Within DFT (r2SCAN), a Cr-on-Sn substitution (Cr_Sn) in A15 V₃Sn (1 of 8 replaced) is found to have an a-axis length of 4.905 Å, an average distance from the dopant site to its 12 nearest neighbors of 2.629 Å and a volumetric strain based on volume per atom of -1.791 %.

A Zr-on-Nb substitution (Zr_Nb) in cubic niobium stannide (1 of 24 replaced) was studied in DFT (r2SCAN), where its a-axis length equals 5.318 Å, its average distance from the dopant site to its 14 nearest neighbors equals 3.124 Å and its volumetric strain based on volume per atom equals 0.781 %.

Co substituting for Al in MnAl (Pm-3m) (1 in 16) was studied in DFT (r2SCAN), where its a-axis length equals 3.030 Å, its average distance from the dopant site to its 8 nearest neighbors equals 2.609 Å and its volumetric strain based on volume per atom equals -0.140 %.

Within hybrid DFT (HSE06), an I-on-S substitution (I_S) in beta-CuCNS (R3m) (1 of 8 replaced) is found to have an a-axis length of 3.944 Å, a lattice constant c of 16.65 Å, an average distance from the impurity site to its closest neighbour of 2.513 Å and a volumetric strain based on volume per atom of 4.324 %.

A Ga-on-Ge substitution (Ga_Ge) in TiGeSi₂O₈ (Pm) (1 of 4 replaced) was studied in DFT (r2SCAN), where its a-axis length equals 4.344 Å, its b-axis length equals 2.794 Å, its lattice constant c equals 8.786 Å, its average distance from the dopant site to its 6 nearest neighbors equals 1.942 Å and its volumetric strain based on volume per atom equals 0.619 %.

Within DFT (r2SCAN), NbRuCoAl (P4mm) (remark: not the ground state) is found to have an a-axis length of 3.055 Å and a lattice constant c of 17.92 Å.

A B-on-C substitution (B_C) in CaLa₂CBi (P4/mmm) (16.7% B doping) was studied in DFT (r2SCAN), where its a-axis length equals 5.243 Å, its lattice constant c equals 5.082 Å, its average distance from the dopant site to its 6 nearest neighbors equals 2.642 Å and its volumetric strain based on volume per atom equals 1.167 %.

BaLaAl₂Ge₂ (P-3m1) was studied in DFT (r2SCAN), where its a-axis length equals 4.290 Å and its lattice constant c equals 9.766 Å.

LaCo₂Zn₅ (Immm) was studied in DFT (r2SCAN), where its a-axis length equals 3.912 Å, its b-axis length equals 7.206 Å and its lattice constant c equals 9.113 Å.

Within DFT (r2SCAN), dhcp iron(I) hydride (P6₃/mmc) is found to have an a-axis length of 2.632 Å, a lattice constant c of 9.101 Å, a volumetric mass density of 6.917 g cm⁻³, a mean NN distance of 1.890 Å and a shortest interatomic contact of 1.881 Å. Measurements on it find a = 2.679, c = 8.77 Å (ε' (dhcp), 90 K, neutron diffraction Rietveld).

Within DFT (r2SCAN), pyrite-type GeN2 (Pa-3) is found to have an a-axis length of 4.683 Å, a volumetric mass density of 6.509 g cm⁻³, a mean NN distance of 1.641 Å and an average distance between each N atom and its closest neighbour of 1.456 Å. Experimentally, GeN2 (Pa-3) has a = 4.67 Å.

Within DFT (r2SCAN), Mo substituting for W in WTi2SiC4 (P3m1) (1 in 4) is found to have an a-axis length of 3.245 Å, a lattice constant c of 10.82 Å, an average distance from the dopant site to its 4 nearest neighbors of 2.047 Å and a volumetric strain based on volume per atom of -0.003 %.

HfMoGe (Pnma) was studied in DFT (r2SCAN), where its a-axis length equals 6.979 Å, its b-axis length equals 3.525 Å, its lattice constant c equals 8.312 Å, its volumetric mass density equals 11.27 g cm⁻³, its mean NN distance equals 2.623 Å and its average distance between Mo and its 6 nearest neighbours equals 2.661 Å.

Within hybrid DFT (HSE06), InBiTe₂ (R3m) is found to have an a-axis length of 4.448 Å, a lattice constant c of 24.62 Å, a volumetric mass density of 6.837 g cm⁻³, a mean NN distance of 3.165 Å and a shortest interatomic contact of 3.101 Å.

Within DFT-PBEsol, a P-on-Se substitution (P_Se) in Cr₂AuSe₄ (Fd-3m) (12.5% P doping) is found to have an a-axis length of 10.39 Å, an average distance from the dopant site to its 4 nearest neighbors of 2.349 Å and a volumetric strain based on volume per atom of -2.424 %.

LaZnPS (R-3m) was studied in DFT (r2SCAN), where its a-axis length equals 4.348 Å and its lattice constant c equals 34.23 Å.

Within DFT (r2SCAN), Te on a lattice site (Te_Sn) in diamond cubic elemental tin (1 of 32 replaced) is found to have an a-axis length of 6.607 Å, an average distance from the dopant site to its 4 nearest neighbors of 3.006 Å and a volumetric strain based on volume per atom of 1.835 %.

LiRuF6 (P312) was studied in DFT (r2SCAN), where its a-axis length equals 4.837 Å and its lattice constant c equals 4.577 Å.

An Ag-on-Zr substitution (Ag_Zr) in Al₄Zr₂C₅ (R-3m) (1 of 6 replaced) was studied in DFT (r2SCAN), where its a-axis length equals 3.350 Å, its lattice constant c equals 40.88 Å, its average distance from the dopant site to its 6 nearest neighbors equals 2.481 Å and its volumetric strain based on volume per atom equals 0.125 %.

Within DFT-PBEsol, EuAgP (P6₃/mmc) is found to have an a-axis length of 4.310 Å and a lattice constant c of 7.805 Å. Experiment gives it a = 4.395, c = 8.057 Å (diffraction).

Within DFT (r2SCAN), Li substituting for Ti in B2 TiRu (Pm-3m) (1 in 16) is found to have an a-axis length of 3.058 Å, an average distance from the dopant site to its 8 nearest neighbors of 2.683 Å and a volumetric strain based on volume per atom of -0.840 %.

Within DFT (r2SCAN), a Pb-on-Nb substitution (Pb_Nb) in Nb₃Au (Pm-3n) (1 of 24 replaced) is found to have an a-axis length of 5.238 Å, an average distance from the dopant site to its 14 nearest neighbors of 3.097 Å and a volumetric strain based on volume per atom of 1.200 %.

Within DFT (r2SCAN), Na₆CoSe₄ (P6₃mc) is found to have an a-axis length of 9.257 Å and a lattice constant c of 7.122 Å. Experiment gives Na6CoSe4 (P63mc) a = 9.306, c = 7.167 Å (Na6ZnO4 type).

Within DFT (r2SCAN), an Y-on-Mg substitution (Y_Mg) in chalcopyrite magnesium germanium diphosphide (1 of 8 replaced) is found to have an a-axis length of 5.822 Å, a lattice constant c of 10.56 Å, an average distance from the dopant site to its 4 nearest neighbors of 2.678 Å and a volumetric strain based on volume per atom of 1.762 %.

Within DFT (r2SCAN), a Cu-on-Pt substitution (Cu_Pt) in Ru₂PtGa₄ (I4/mmm) (1 of 4 replaced) is found to have an a-axis length of 5.935 Å, a lattice constant c of 5.989 Å, an average distance from the dopant site to its 8 nearest neighbors of 2.523 Å and a volumetric strain based on volume per atom of -0.914 %.

Na substituting for Ba in scheelite-type BaMoO4 (I41/a) (1 in 4) was studied in DFT (r2SCAN), where its a-axis length equals 5.591 Å, its lattice constant c equals 12.47 Å, its average distance from the dopant site to its 8 nearest neighbors equals 2.705 Å and its volumetric strain based on volume per atom equals -3.119 %.

Within DFT (r2SCAN), Ti₂WCu₄Al (P2₁/m) is found to have an a-axis length of 5.875 Å, a b-axis length of 3.311 Å, a lattice constant c of 11.37 Å, a volumetric mass density of 8.416 g cm⁻³, a mean NN distance of 2.559 Å and a β (conventional cell) of 90.06 degrees.

Mg₂CdS₂Se (Cmc2₁) was studied in hybrid DFT (HSE06), where its a-axis length equals 12.43 Å, its b-axis length equals 7.145 Å and its lattice constant c equals 6.671 Å.

An Au-on-Pd substitution (Au_Pd) in PdF₄ (palladium(IV) fluoride) (I4₁md) (1 of 8 replaced) was studied in hybrid DFT (HSE06), where its a-axis length equals 6.637 Å, its lattice constant c equals 6.031 Å, its average distance from the dopant site to its 6 nearest neighbors equals 2.015 Å and its volumetric strain based on volume per atom equals 1.482 %.

Within DFT (r2SCAN), Hf₄Ti₃CN₆ (R3m) is found to have an a-axis length of 3.148 Å and a lattice constant c of 53.26 Å.

A Hf-on-Ta substitution (Hf_Ta) in TiTa₂ (I4/mmm) (1 of 18 replaced) was studied in DFT (r2SCAN), where its a-axis length equals 3.333 Å, its lattice constant c equals 9.660 Å, its average distance from the dopant site to its 14 nearest neighbors equals 3.071 Å and its volumetric strain based on volume per atom equals 0.873 %.

A Bi-on-Ni substitution (Bi_Ni) in O1-nickel(IV) oxide (1 of 9 replaced) was studied in r²SCAN+D3(BJ), where its a-axis length equals 2.851 Å, its lattice constant c equals 4.406 Å, its average distance from the dopant site to its 6 nearest neighbors equals 2.094 Å and its volumetric strain based on volume per atom equals 5.976 %.